{"formula": "Au6Si", "sg": "R-3", "xc": "v2-sregTM", "average DOS within approximately ±0.4 eV of the Fermi level [states/eV per atom]": 0.282}
{"formula": "VPt3S4Se4", "sg": "Pm", "xc": "rVV10", "average volume per atom [Å^3/atom]": 20.3}
{"formula": "D03-ordered Fe3Al", "xc": "revTPSS", "average DOS within approximately ±0.4 eV of the Fermi level [states/eV per atom]": 0.938, "spin polarization near the Fermi level [%]": -45.13, "maximum local spin moment [μB]": 2.375, "expt.": "ordered moment = 1.46 μB (D03, for Fe, 298 K, A site, neutron diffraction)"}
{"formula": "Cd2P2O7", "sg": "P-1", "case": "Li_i^{0} center, supercell size: 44 atoms, reference: pure elements", "xc": "r2SCAN", "formation energy E_f [eV]": -0.29}
{"formula": "Y6PdIn2", "sg": "P-62m", "xc": "r2SCAN", "average DOS within approximately ±0.4 eV of the Fermi level [states/eV per atom]": 1.287}
{"formula": "Pd2AuBi4", "sg": "R-3m", "case": "neutral Pd vacancy, 28-atom cell, from the pure elements", "xc": "HSE06", "remark": "doubtful: it includes the strain energy of another functional's geometry", "formation energy E_f [eV]": 1.42}
{"formula": "TaMo5Ir6", "sg": "Pmm2", "xc": "PBEsol", "average volume per atom [Å^3/atom]": 14.7}
{"formula": "Ta12Ag2Ir13", "sg": "C2", "case": "distant pair", "xc": "r2SCAN", "remark": "doubtful: the cells may differ in a second way, such as a distortion that only some of them made, so their differences needn't come from the stated change", "pairwise interaction energy ΔE_int (positive = repulsive) [eV]": -0.296}
{"formula": "(100) ZrCuGa surface", "sg": "Pnma", "case": "9.7 Å thick film", "xc": "r2SCAN", "mean NN distance [angstrom]": 2.545, "extent of the slab's atomic coordinates along the surface normal [angstrom]": 9.060, "separation of the closest pair of atoms [angstrom]": 2.406}
{"formula": "(010) beta-NaGaO2 surface", "case": "10.8 Å thick film", "xc": "PBEsol", "electron affinity [eV]": 3.43}
{"formula": "CaLa3Fe4O12", "sg": "Pm", "case": "Va_O^{0} center (site 1 of 8), 40 atoms per supercell", "xc": "r2SCAN+rVV10", "average DOS within approximately ±0.4 eV of the Fermi level [states/eV per atom]": 0.241, "spin polarization near the Fermi level [%]": -21.23, "total spin magnetic moment of the cell [μB]": 37.31, "maximum local spin moment [μB]": 3.949}
{"formula": "Sn2GeSi", "sg": "P21/m", "case": "(010) surface, 8.6 Å film, hydrogen-capped", "xc": "LDA", "IP [eV]": 4.68}
{"formula": "Sc4SbTe4", "sg": "C2/m", "case": "Va_Te^{0} center (5-fold site), supercell size: 27 atoms, reference: pure elements", "xc": "r2SCAN", "formation energy E_f [eV]": 3.91}
{"formula": "(110) Ti5Ru4Rh surface", "sg": "P4/mmm", "case": "8.6 Å thick film", "xc": "HSE12", "remark": "doubtful: it includes the strain energy of another functional's geometry", "surface energy σ [J m⁻²]": 2.80}
{"formula": "(110) La6Co2N surface", "sg": "C2/m", "case": "14.9 Å thick film", "xc": "r2SCAN", "surface energy σ [J m⁻²]": 0.62}
{"formula": "La2CoNiO6", "sg": "R-3", "xc": "HSE06", "maximum local spin moment [μB]": 1.611}
{"formula": "purple plague (AuAl2)", "sg": "Fm-3m", "case": "Sn_Al center, 1 of 16 replaced", "xc": "HSE06", "average DOS within approximately ±0.4 eV of the Fermi level [states/eV per atom]": 0.235}
{"formula": "enargite-type Cu3SbS4", "case": "Hf_Sb center, 1 of 4 replaced", "xc": "r2SCAN", "energy of substitution [eV]": -3.99}
{"formula": "NiS2", "case": "Pt_Ni center in a sheet, 1 of 8 replaced", "xc": "HSE06", "calculated width of the largest electronic gap close to E_F [eV]": 2.430, "calculated E_LUMO − E_HOMO [eV]": 2.430}
{"formula": "(100) TiVO4 surface", "sg": "I41md", "case": "9.7 Å thick film", "xc": "r2SCAN", "mean NN distance [angstrom]": 1.843, "extent of the slab's atomic coordinates along the surface normal [angstrom]": 9.121, "separation of the closest pair of atoms [angstrom]": 1.647}
{"formula": "KNa2AcI6", "sg": "R3", "xc": "r2SCAN", "calculated width of the largest electronic gap close to E_F [eV]": 4.517, "calculated E_LUMO − E_HOMO [eV]": 4.517}
{"formula": "MgSn3O4", "case": "sheet", "xc": "HSE06", "electron affinity [eV]": 2.44}
{"formula": "Au2Al", "sg": "I41/amd", "xc": "r2SCAN", "average DOS within approximately ±0.2 eV of the Fermi level [states/eV per atom]": 0.290}
{"formula": "Cs2I3BrF2", "sg": "I4mm", "xc": "mTASK", "harmonic mean of the directional hole effective masses [mₑ]": 1.863}
{"formula": "FrGaP", "sg": "Immm", "case": "neutral Ga-on-P antisite, 30-atom cell, from the pure elements", "xc": "PET-MAD-S 1.6 (machine-learned potential)", "formation energy E_f [eV]": 1.78}
{"formula": "RbGaP", "sg": "C2/m", "case": "Va_Ga^{0} center, 36 atoms per supercell", "xc": "HSE06", "remark": "doubtful", "total spin magnetic moment of the cell [μB]": 0.500, "maximum local spin moment [μB]": 0.125}
{"formula": "ZrNbSn", "sg": "I4/mmm", "xc": "MACE-MPA-0 (machine-learned potential)", "bulk modulus B [GPa]": 137}
{"formula": "gamma-TaNO", "xc": "LDA", "calculated width of the largest electronic gap close to E_F [eV]": 2.121, "calculated E_LUMO − E_HOMO [eV]": 2.121, "expt.": "band gap = 2.03 eV (powder, optical)"}
{"formula": "RhPt2ZnO6", "sg": "Cmmm", "case": "Au_Pt center, 1 of 6 replaced", "xc": "HSE06", "remark": "doubtful: the cell isn't fully relaxed", "energy of substitution [eV]": 2.85}
{"formula": "Ni6AgBi", "sg": "P4/mmm", "xc": "HSE06", "remark": "doubtful", "formation energy [eV/atom]": 0.15}
{"formula": "(010) ordered Cd0.8Hg0.2Se0.2Te0.8 surface", "sg": "Cm", "case": "4.5 Å thick film", "xc": "HLE16", "calculated E_gap [eV]": 2.50}
{"formula": "Nb2WSiGe", "sg": "Pmc21", "xc": "PBEsol", "bulk modulus B [GPa]": 217}